Simulation summary

tetragonal Cr8Ru [#139] by PET-OMat-S (machine-learned potential) => average volume per atom 11.9 Å3/atom
orthorhombic MoSn2 [#70] by DFT-LDA (remark: doubtful: it includes the strain energy of another functional's geometry) => enthalpy of formation -0.05 eV/atom
trigonal Ga4Al4Sb5As3 [#156], -2.25% biaxial strain in the (11-20) plane, other dimensions held by optPBE-vdW => calculated electronic band gap 0.00 eV
tetragonal BaTiO3 [P4mm], +2.4% uniaxial strain along [110], other dimensions held by GW (G0W0 from PBE) => calculated electronic band gap 3.24 eV; vs measured: unstrained BaTiO3 (P4mm): band gap 3.4 eV
hexagonal RbGeBi [#186] by PET-OMat-S (machine-learned potential) => average volume per atom 37.8 Å3/atom
hexagonal TaAg2 [#181] by r2SCAN meta-GGA => mean density of states in a window of roughly ±0.2 eV centred on EF 0.555 states/eV per atom
triclinic Ni2Pd2Au3In2 [#2], P-1 order with 57% unlike pairs by r2SCAN meta-GGA => average volume per atom 15.9 Å3/atom
orthorhombic SnSi4C3Ge2 [#44] by GFN1-xTB (tight binding) => average volume per atom 16.3 Å3/atom
monoclinic C10H4Cl4N2O2 [#15] by rVV10 (remark: without LO-TO splitting) => maximum zone-center phonon frequency (no LO-TO splitting) 3091 cm⁻¹
monoclinic BaFeCoP2 [#5] by DFT (PBEsol) => average volume per atom 17.1 Å3/atom
hexagonal Sb2Si3S9 [#176], -1% biaxial strain in the (0001) plane by PET-MAD-S 1.6+D3(BJ) (machine-learned potential) => average volume per atom 25.5 Å3/atom
orthorhombic Ta6CrMo5 [#71] by BEEF-vdW => calculated electronic band gap 0.00 eV
tetragonal ThFe2Si2 [#139], -2.4% uniaxial strain along [100] by DFT (PBEsol) => average volume per atom 15.1 Å3/atom
orthorhombic bismuth tungstate [#41], -1% biaxial strain in the (100) plane by r2SCAN meta-GGA => average volume per atom 13.7 Å3/atom; vs measured: unstrained Bi2WO6 (Pca21): volume 13.53 Å³/atom (296 K, diffraction)
MnFe3N4 [Fmm2] by PBEsol+DMFT => max. long-lived d moment (PM state) 0.893 Bohr magnetons, largest instantaneous d-shell magnetic moment 2.131 Bohr magnetons, quasiparticle mass enhancement factor m*/mb 1.715
tetragonal TaCo [#129] by RPA@PBEsol (remark: doubtful: it includes the strain energy of another functional's geometry) => enthalpy of formation -0.01 eV/atom
tetragonal Sn4PbTe5 [#139] by r2SCAN meta-GGA => calculated direct band gap 0.300 eV
orthorhombic Ba3CdO4 [#65], on the lattice of Ba3SrO4 by HSE06 hybrid DFT => calculated direct band gap 2.910 eV
monoclinic PbSn2ZnSe4 [#10] by PET-OMat-S (machine-learned potential) => wavenumber of the lowest-lying optical phonon at the Brillouin zone centre (negative if imaginary) -78.49 cm⁻¹
orthorhombic Al5As3Se3 [#25], at 2 GPa by DD-r²SCANH => calculated direct band gap 2.266 eV
orthorhombic Fe3Pd5 [#65], spins ferromagnetic by DFT (PBEsol) => average volume per atom 13.7 Å3/atom
rhombohedral Mg3Pt2Cd2 [#166] by PET-OMat-S (machine-learned potential) => average volume per atom 19.6 Å3/atom
tetragonal MoCo2Ni [#119] by EAM (force field) => average volume per atom 12.2 Å3/atom
Li2MnCl4 [I-42m] by DFT (PBEsol) => c44 8.53 GPa, highest spin moment of any atom 4.332 Bohr magnetons, magnetocrystalline anisotropy energy (positive for an easy axis) -0.003 meV per atom, K_MCA (> 0 for an easy axis) -0.018 MJ/m³, local orbital moment on the most magnetic species 0.003 Bohr magnetons, νH 0.319